Calculated properties

- zinc blende SiGe, (110) face, 3.9-Å-thick slab passivated with hydrogen: WC ionization energy 4.73 eV
- orthorhombic germanium monoselenide, 2D form, layer count 2: HSE06@PBE electron affinity 3.31 eV; vs observed: GeSe (Pnma): electron affinity = 4.27 eV (ionisation energy less the band gap)
- MoCoSi (space group F-43m), (110) face, t_film = 9.8 Å: PBE work function 4.65 eV
- MgCd4SSe4 (space group Imm2), (100) face, t_film = 4.3 Å: PBE+D3 ionization energy 5.69 eV
- Hf2Zr2N3 (space group R3m), (11-20) face, t_film = 8.1 Å: r2SCAN work function 3.38 eV
- ScTaO4 (scandium tantalate) (space group Pc), neutral Ta-site vacancy (V_Ta), simulation box of 24 atoms: RPBE theoretical widest gap near the Fermi level 2.657 eV, theoretical gap between filled and empty levels 0.710 eV
- theta-tantalum mononitride: r2SCAN lattice constant a 2.940 Å, lattice constant c 2.889 Å; vs observed: a = 2.936, c = 2.886 Å (WC type)
- α-Ga2O3 (space group R-3c), (0001) surface, 4.5 Å film: PBE0@PBE electron affinity 2.93 eV; vs observed: Ga2O3 (C2/m): electron affinity = 4 eV